PBE run on Sc2InGaN4 (Cmmm) finished: volume = 11.6 A^3/atom
SevenNet-l3i5 (machine-learned potential) run on SnPtS2Se2 (P3m1) (remark: doubtful: it includes the strain energy of another functional's geometry) finished: heat of formation = -0.34 eV/atom
HSE06 run on Y3InN4 (Pm-3m) finished: theoretical energy band gap = 0.49 eV
optB88-vdW run on NaBa3N (P63/mmc) finished: heat of formation = -0.51 eV/atom
PBEsol run on PdNiSi2 (Pmn2_1) finished: electronic DOS in a window of about ±0.2 eV centered on the Fermi energy = 0.292 states/eV per atom
PBEsol run on ZnCrF6 (R-3) finished: maximum site-projected spin moment = 1.880 Bohr magnetons
rev-vdW-DF2 run on bcc Fe (Im-3m) finished: bulk modulus K = 208 GPa; vs observed: bulk modulus = 160 GPa (approximate value)
GFN1-xTB (tight binding) run on ZnCdGa4O8 (F-43m), -1.5% biaxial strain in the (001) plane finished: energy relative to the unstrained structure = 1.535 meV atom⁻¹, mean in-plane normal stress in the tension-positive convention = -1.407 GPa
r²SCAN run on SnSi2O6 (C222) finished: theoretical energy band gap = 3.93 eV
SevenNet-0 (machine-learned potential) run on SbB2N3 (Cmcm) (remark: doubtful: it includes the strain energy of another functional's geometry) finished: heat of formation = -0.36 eV/atom
LAK run on TaTi3Si4 (Pmmm) (remark: doubtful: it includes the strain energy of another functional's geometry) finished: heat of formation = -0.36 eV/atom
r²SCAN run on Ti2Si3C5 (R3m), +2.4% biaxial strain in the (0001) plane, other dimensions held finished: theoretical energy band gap = 1.29 eV
r²SCAN run on Y2Sc2GaN5 (R3m) finished: electron band mass = 0.32 mₑ
PBEsol+U run on HfZr2TiS8 (I-42m) finished: volume = 19.9 A^3/atom
PBE run on BiIn3O6 (R3) finished: electron band mass = 0.88 mₑ
r²SCAN run on Re2RuB2 (P4/mbm) finished: electronic DOS in a window of about ±0.2 eV centered on the Fermi energy = 0.558 states/eV per atom
CHGNet 0.3.0 (machine-learned potential) run on In3GaO6 (R3), +0.8% biaxial strain in the (10-10) plane finished: volume = 12.5 A^3/atom
GW (G0W0@LDA) run on SnSiO4 (Cmmm), +1% uniaxial strain along [100], other dimensions held finished: theoretical energy band gap = 3.67 eV
PBE+U run on GdWC2 (Pnma) finished: volume = 13.4 A^3/atom
r²SCAN run on CoCl2, sheet, +1.5% uniaxial strain along a shortest lattice vector, other dimensions held finished: VBM depth below vacuum = 6.98 eV
revPBE run on wurtzite MgTe (P6_3mc), +0.5% biaxial strain in the (0001) plane finished: volume = 35.8 A^3/atom; vs observed: unstrained MgTe (P63mc): volume = 32.42 Å³/atom (diffraction)
PET-OMat-S (machine-learned potential) run on CdCuW2O8 (P2) finished: volume = 12.4 A^3/atom
SevenNet-0 (machine-learned potential) run on HfSi3O8 (P3m1) finished: heat of formation = -2.93 eV/atom
TASK run on AlGaN2 (P3m1) finished: theoretical lowest direct bandgap = 4.012 eV
r²SCAN run on WPt2Si3 (Pmc21) finished: heat of formation = -0.55 eV/atom
AM05 run on TaSiC2 (P3m1), +1% biaxial strain in the (0001) plane finished: volume = 12.2 A^3/atom
LDA run on AlB2-type TaB2 (P6/mmm), +1.5% biaxial strain in the (0001) plane, other dimensions held (remark: without LO-TO splitting) finished: maximum zone-center phonon frequency (no LO-TO splitting) = 780 cm⁻¹
LDA run on 1T-HfS2, -2% biaxial strain in the (0001) plane finished: volume = 20.0 A^3/atom
LDA run on BN (P-6m2), +2% biaxial strain in the (0001) plane, other dimensions held finished: theoretical lowest direct bandgap = 4.112 eV; vs observed: BN (hexagonal (h-BN), P63/mmc): smallest direct gap = 6.4 eV (film, 300 K, photocurrent spectroscopy)
PBEsol run on rutile-type CaBr2, -2% uniaxial strain along [110] finished: εs = 7.7
PBEsol run on Ga5AlAs6 (P31m) finished: volume = 22.7 A^3/atom
r²SCAN run on InGa3N4 (P-6m2) finished: theoretical energy band gap = 1.11 eV; vs observed: In0.25Ga0.75N (alloy, wurtzite, P63mc): band gap = 2.71 eV (film, spectroscopic ellipsometry)